Measurements on BiNaS2 (alloy, Fm-3m) find a band gap of 1.4 eV (nanostructure, optical absorption). Within GW (G₀W₀@PBE), BiNaS2 (R-3m, no. 166) (under biaxial strain of +1.6% in the (0001) plane) is found to have a calculated band gap of 2.01 eV.

Within PBE, AuAg2In (P3m1) (-2.4% biaxial strain in the (11-20) plane) is found to have a mean in-plane stress, positive in tension of -1.394 GPa.

Within r2SCAN, HfSrO3 (P4/mbm, no. 127) ([110] axis strained uniaxially by -1.5%) is found to have a mean transverse strain of 0.258 %.

Within r2SCAN, BaSrZr2O6 (Imm2) (at 8 GPa) is found to have a mean electron mass of 0.66 electron masses.

Experiment gives unstrained NiKF3 (perovskite, Pm-3m) a density of 3.99 g/cm³. perovskite NiKF3 (under biaxial strain of +0.8% in the (001) plane) was studied in PBEsol (remark: doubtful), where its density equals 4.119 g/cm³, its mean distance to the nearest neighbour equals 2.143 Å, its shortest distance from K to its first shell of neighbours equals 2.798 Å, its longest distance from K to its first shell of neighbours equals 2.818 Å and its strain normal to the (001) plane equals -0.580 %.

Measurements on Fe3Al (Fm-3m) find a density of 6.7 g/cm³. L12 Fe3Al (Pm-3m) (no spin) was studied in PBEsol, where its lattice constant a equals 3.524 Å, its density equals 7.383 g/cm³ and its mean distance to the nearest neighbour equals 2.492 Å.

Within PBE, InAl5 (P2/m) (+2.4% uniaxial strain along [001]) (remark: doubtful) is found to have a density of states within about 0.2 eV of the Fermi level of 0.370 states/eV per atom and an energy relative to the unstrained cell of 4.041 meV/atom.

In the lab, unstrained Zn2CaP2 (P-3m1) shows a volume of 19.31 Å³/atom (diffraction). Within PBEsol+D3(BJ), Zn2CaP2 (P-3m1, no. 164) (under biaxial strain of +1% in the (0001) plane) is found to have a volume of 18.1 Å³ per atom.

NiAgAsI (R3m, no. 160) was studied in PBE, where its density of states within about 0.2 eV of the Fermi level equals 0.660 states/eV per atom and its mean Fermi velocity equals 3.711 10⁵ m/s.

Within LDA, CoPtSi4 (R-3m) (remark: doubtful: it includes the strain energy of another functional's geometry) is found to have an energy of formation of -0.54 eV per atom.

rock-salt SnP (Fm-3m, no. 225) ([001] axis strained uniaxially by -1.5%) was studied in vdW-DF2, where its volume equals 25.3 Å³ per atom.

Within GW (G₀W₀@PBE), ScAl3N4 (P-43m) (on the lattice of GaAl3N4) is found to have a calculated band gap of 4.42 eV.

DyCdSrSbO6 (F-43m, no. 216) was studied in PBE, where its energy of formation equals -2.07 eV per atom.

Within rev-vdW-DF2, As3AlB2N6 (Amm2, no. 38) is found to have a density of states within about 0.4 eV of the Fermi level of 0.259 states/eV per atom.

CsCl-type AlRh was studied in r2SCAN (remark: doubtful), where its mean Fermi velocity equals 5.615 10⁵ m/s.

WSiC2 (P3m1, no. 156) was studied in PET-MAD-S 1.6 (machine-learned potential), where its lowest optical phonon at the zone centre (negative if imaginary) equals 57.02 cm⁻¹.

Experiment gives AuZn (Pm-3m) a C11 of 147.4 GPa (single crystal, experiment) and a C12 of 126.3 GPa (single crystal, ultrasonic pulse echo). B2 AuZn (Pm-3m) was studied in BLYP, where its density of states within about 0.2 eV of the Fermi level equals 0.257 states/eV per atom, its mean Fermi velocity equals 15.23 10⁵ m/s, its shear modulus (Hill average) equals 8.26 GPa, its Young's modulus (Hill average) equals 23.99 GPa, its elastic constant C11 equals 87.11 GPa and its elastic constant C12 equals 82.70 GPa.

EuNdNi12P7 (P-6) was studied in PBE+U (remark: 4f levels left out), where its calculated gap between filled and empty bands at the mesh's k-points, which can be wider than the band gap (0 if under 0.1 eV) equals 0.00 eV.

In the lab, HfGeO4 (I41/a) shows a volume of 10.34 Å³/atom (diffraction). Within PBE, HfGeO4 (P-4m2, no. 115) is found to have a volume of 10.8 Å³ per atom.

Within PBE, Nb3V3CN5 (Cm, no. 8) is found to have a density of states within about 0.4 eV of the Fermi level of 0.428 states/eV per atom.

When unstrained SnSe2 (CdI2 type, P-3m1) is measured, the smallest direct gap is 1.62 eV (single crystal, 300 K, forbidden direct transitions, optical absorption edge). 1T-SnSe2 (P-3m1, no. 164) ((0001) in-plane biaxial strain of +2.4%, no out-of-plane cell relaxation) was studied in PBE0, where its calculated smallest direct gap equals 1.647 eV.

Within B3LYP, SnHf2O6 (P-3m1, no. 164) (at a pressure of 10 GPa) is found to have a calculated smallest direct gap of 5.203 eV.

Within rev-vdW-DF2, Ta2Si4C5Ge (P3m1, no. 156) is found to have a density of 6.680 g/cm³, a mean distance to the nearest neighbour of 1.974 Å, a lattice constant a of 3.120 Å, a lattice constant c of 17.90 Å and a mean distance from the Ta site to its first shell of neighbours of 2.084 Å.

Within PBEsol, Lu2AsPO8 (I-4m2, no. 119) is found to have a static permittivity of 9.8.

A free-standing 2D crystal of VSe2 (constrained to the NbSe2 lattice) was studied in PBEsol, where its net moment equals 0.31 μB per atom.

ZnMg2O3 (P-3m1, no. 164) was studied in PBE, where its lowest optical phonon at the zone centre (negative if imaginary) equals 130.5 cm⁻¹, its mean electronic relative permittivity equals 3.741, its long-wavelength refractive index (mean over directions) equals 1.934 and its birefringence (extraordinary less ordinary index) equals -0.019.

Within PBEsol, Sn3S4Se2 (P-3m1, no. 164) is found to have a mean electron mass of 0.34 electron masses.

In3GaO6 (R3) was studied in PBE, where its calculated band gap equals 1.16 eV.

Within PBE, ordered InSb0.8As0.2 (Imm2, no. 44) is found to have an energy of formation of -0.14 eV per atom.

Experiment gives Si (Fd-3m) a shear modulus of 65 GPa, a Young's modulus of 179 GPa (diamond cubic, 298 K), a Poisson's ratio of 0.22 (diamond, single crystal) and a microindentation hardness of 11.27 GPa. Within SCC-DFTB (tight binding), c-Si is found to have a shear modulus (Hill average) of 61.96 GPa, a Young's modulus (Hill average) of 153.5 GPa, an energy relative to the C2/m structure of -97.72 meV/atom, a Poisson's ratio (Hill average) of 0.238 and a Vickers hardness (empirical estimate) of 9.356 GPa.

Within PBEsol, rutile RuO2 (at a pressure of 6 GPa) is found to have a density of states within about 0.2 eV of the Fermi level of 0.543 states/eV per atom.

Fe5Co3 (Cmmm) (+1.5% biaxial strain in the (001) plane) was studied in SevenNet-0 (machine-learned potential) (remark: doubtful: it relaxed to a cell whose proportions differ from the given one's by over 8%), where its volume equals 11.5 Å³ per atom.